DFT-r2SCAN predicts that La2Mo2C3 (C2/m) has a volume of 16.5 Å³ per atom.
DFT-r2SCAN predicts that TiW2CrN4 (P3m1) (P3m1 order with 4% unlike pairs) has a volume of 9.9 Å³ per atom.
DFT-r2SCAN predicts that F8GePb2 (C2/m, No. 12) has a volume of 15.5 Å³ per atom.
DFT-PBEsol gives Ta3AgAu (Fmm2) (Fmm2 order) a volume of 17.2 Å³ per atom.
MACE-MPA-0 (machine-learned potential) predicts that Bi2N2O2Si (P-3m1, No. 164) has a volume of 17.3 Å³ per atom.
DFT-r2SCAN gives Lu2N3OTa (Immm, No. 71) a volume of 13.2 Å³ per atom.
In the lab, Li2UO4 (Pnma) shows a volume of 11.73 Å³/atom (diffraction). DFT-PBEsol gives lithium uranate (Cmmm, No. 65) a volume of 12.6 Å³ per atom.
In the lab, Co2FeGa (Fm-3m) at ambient pressure shows a volume of 11.80 Å³/atom (diffraction). DFT-PBEsol gives Co2FeGa (Fm-3m, No. 225) (at 3 GPa) a volume of 11.2 Å³ per atom.
r2SCAN+rVV10 gives CH4As2O (P-42_1m, No. 113) (at 3 GPa) a volume of 12.8 Å³ per atom.
r2SCAN+rVV10 gives AsCoLa (I4_1md, No. 109) a volume of 20.1 Å³ per atom.
SevenNet-0 (machine-learned potential) predicts that Sc6SnGeS4 (C2/m) (+2% uniaxial strain along [010]) has a volume of 19.8 Å³ per atom.
PET-MAD-S 1.6 (machine-learned potential) gives K2Te5 (C2/m, No. 12) a volume of 37.7 Å³ per atom.
DFT-r2SCAN gives Fe2GeMnSi (Pmma, No. 51) a volume of 13.3 Å³ per atom.
MACE-MPA-0 (machine-learned potential) gives BiCa2O6Ta (Fm-3m, No. 225) a volume of 15.7 Å³ per atom.
When MgTe (P63mc) is measured, the volume is 32.42 Å³/atom (diffraction). DFT-HSE06 predicts that NiAs-type magnesium telluride has a volume of 26.0 Å³ per atom.
DFT-PBEsol gives CrMn3Ni2 (Amm2, No. 38) (+2.4% biaxial strain in the (001) plane) a volume of 10.7 Å³ per atom.
DFT-PBEsol predicts that AsCu3Te4 (Pmn2_1, No. 31) has a volume of 25.8 Å³ per atom.
DFT-PBEsol predicts that Cu2Pt3Rh2 (R3m, No. 160) has a volume of 13.7 Å³ per atom.
Stillinger-Weber (force field) predicts that Cd6SSe2Te3 (Pm, No. 6) has a volume of 30.2 Å³ per atom.
DFT-PBEsol predicts that Fe8Ge4Li3Zn (I4/mmm, No. 139) has a volume of 12.0 Å³ per atom.
DFT-PBEsol gives Al5As2NP2 (R3m, No. 160) a volume of 19.2 Å³ per atom.
DFT-r2SCAN predicts that Ga2SnTe (I-42d, No. 122) (+1.5% uniaxial strain along [100]) has a volume of 30.1 Å³ per atom.
DFT-PBEsol gives Pb4SrTe5 (R-3m, No. 166) a volume of 34.1 Å³ per atom.
GFN1-xTB (tight binding) predicts that Ga6InN7 (R3m, No. 160) has a volume of 13.4 Å³ per atom.
As measured, YSb (Fm-3m) has a volume of 29.28 Å³/atom (diffraction). DFT-HSE06 gives rocksalt yttrium antimonide (Fm-3m, No. 225) a volume of 29.6 Å³ per atom.
DFT (LDA) gives Na2InBO4 (I-4) a volume of 11.4 Å³ per atom.
DFT-r2SCAN gives MgO2Zn (R3m, No. 160) a volume of 11.8 Å³ per atom.
DFT-PBEsol predicts that InAl4As4Sb (I-4m2) has a volume of 25.1 Å³ per atom.
DFT-PBEsol predicts that Na6CuS4 (P63mc) has a volume of 20.8 Å³ per atom.
DFT-r2SCAN gives Nb3Si2Sn2Ti (P-3m1, No. 164) (P-3m1 order with 5% unlike pairs) a volume of 19.1 Å³ per atom.
DFT-HSE06 gives ScMg5 (Cm) (at 1 GPa) a volume of 22.8 Å³ per atom.
DFT-r2SCAN predicts that Au3CuLa2Sb4 (P-4m2, No. 115) has a volume of 24.7 Å³ per atom.